Calculated properties

Task: estimate the PET-OMat-S (machine-learned potential) result for CdGeSn4S3Se3 in P2/m.
Answer: G_VRH 22.99 GPa, modulus of elasticity (Hill average) 60.09 GPa, max. Γ phonon freq. (computed cell) 190.9 cm-1, ν (Hill average) 0.307, polycrystalline longitudinal elastic wave velocity vl 3.875 km/s and transverse elastic wave velocity in the polycrystal 2.046 km/s

Task: estimate the SevenNet-0 (machine-learned potential) result for a neutral Al vacancy (site 6 of 6) in GaAl6PAs6 in P1 (28-atom cell, from the pure elements).
Answer: formation energy 2.68 eV

Q: What does AM05 give for the (10-10) Ti2HfN3 surface in P-3m1, no. 164 (5.3 Å thick layer)?
A: The E_vac − EF is 3.68 eV.

Q: What does LDA give for a neutral P vacancy (next to 4 In) in In3GaP3As in R3m (32-atom cell, from the pure elements) (remark: doubtful: it includes the strain energy of another functional's geometry)?
A: The formation energy is 2.38 eV.

Task: estimate the PW91 result for the (100) RuHfSr2O6 surface in I4/m, no. 87 (8.4 Å thick layer).
Answer: DOS within ~0.2 eV of EF 0.178 states/eV per atom, spin polarization P close to the Fermi level -96.40 % and maximum spin magnetic moment on a single atom 1.294 μB

Task: estimate the PBE result for ordered Ga0.375Al0.625Sb in Cm, no. 8.
Answer: mean atomic volume 30.2 Å³/atom

Task: estimate the HSE06@PBE result for the (11-20) ordered In0.5Ga0.25Al0.25N surface in P3m1, no. 156 (8.4 Å thick layer).
Answer: theoretical smallest valence-to-conduction band gap at the same k-point 1.754 eV

Task: estimate the PBEsol result for the neutral tungsten vacancy (site 2 of 2) in a sheet of W2NbS3Se3 (calculated in a cell of 27 atoms).
Answer: DOS within ~0.4 eV of EF 0.452 states/eV per atom

Task: estimate the r2SCAN+D3(BJ) result for Na3AlP2 in Ibam.
Answer: theoretical largest Eg near the Fermi energy 1.901 eV and theoretical E_LUMO − E_HOMO 1.901 eV

Q: What does PET-OMat-S (machine-learned potential) give for ZrGe2Si3N8 in R-3m, no. 166?
A: The E_form is -0.61 eV atom⁻¹.

Q: What does PBEsol give for a neutral Mo vacancy (site 2 of 2) in MoN in P63/mmc (32-atom cell)?
A: The mean outward displacement of first-shell atoms from the defect site is 0.005 angstrom and the maximum displacement of a host atom from its unrelaxed position is 0.091 angstrom.

Task: estimate the PBEsol result for Ge2Sb2Te5 in Cm.
Answer: E_form -0.06 eV atom⁻¹
Experimentally, Ge2Sb2Te5 (layered tetradymite-like, P-3m1) has a formation enthalpy of -96.16 kJ/mol, or -0.1107 eV/atom (298 K, silver-saturated, extrapolated from 455-505 K, EMF of galvanic cells).

Task: estimate the MACE-MPA-0 (machine-learned potential) result for a vanadium dopant on a niobium site in NbTaC in P3m1, no. 156 (1-in-9 replacement).
Answer: substitution energy 0.22 eV

Q: What does PBEsol give for hcp osmium?
A: The a is 2.727 angstrom and the cell parameter along the c axis is 4.316 angstrom.
As measured, it has a = 2.734, c = 4.32 Å (hcp).

Q: What does BLYP give for a free-standing 2D crystal of ordered W0.5Mo0.5Te2 in Cm, no. 8 (1-layer slab)?
A: The valence band maximum below the vacuum level is 4.48 eV.

Q: What does PBE give for the (110) cubic gallium monoarsenide surface (10.0 Å thick layer)?
A: The electron affinity (EA) is 4.15 eV.
As measured, it has an electron affinity of 4.07 eV (single crystal, (110) face, photoelectric threshold minus gap).

Task: estimate the HSE06@PBE result for a free-standing 2D crystal of bismuth tellurium chloride in P63mc, no. 186 (2 ML).
Answer: theoretical bandgap 1.71 eV
In experiments on BiTeCl (P63mc), the band gap is 0.77 eV (an absorption edge that doping may raise slightly, at 5 K, by infrared transmission, on thin flakes).

Task: estimate the PBEsol result for Cd2Zn3S5 in Cm.
Answer: a 6.761 angstrom, lattice parameter b 3.904 angstrom and cell parameter along the c axis 16.34 angstrom

Task: estimate the PBEsol result for fcc copper.
Answer: DOS within ~0.4 eV of EF 0.292 states/eV per atom

Task: estimate the r2SCAN result for a lanthanum dopant on a magnesium site in ordered Mg0.25Zn0.75O in P3m1, no. 156 (1-in-4 replacement).
Answer: theoretical largest Eg near the Fermi energy 1.464 eV and theoretical E_LUMO − E_HOMO 0.000 eV
In experiments on Mg0.25Zn0.75O (alloy, P63mc), the band gap is 3.83 eV (film, optical absorption).

Task: estimate the PET-OMat-S+D3(BJ) (machine-learned potential) result for a neutral Li interstitial in Al2PAs in R3m (28-atom cell, from the pure elements).
Answer: formation energy -0.45 eV

Q: What does PET-MAD-S 1.6 (machine-learned potential) give for PtPdSi2 in Pmn21?
A: The mean atomic volume is 14.9 Å³/atom.

Q: What does PBE+D3(BJ) give for the neutral selenium vacancy (site 1 of 6) in ordered Hf0.75Zr0.25Se1.5Te0.5 in Pm, no. 6 (24-atom cell, μi = μi(pure element))?
A: The formation energy is 3.89 eV.

Task: estimate the HSE06 result for Li3Cl2Br in P3m1, no. 156.
Answer: theoretical largest Eg near the Fermi energy 6.239 eV and theoretical E_LUMO − E_HOMO 6.239 eV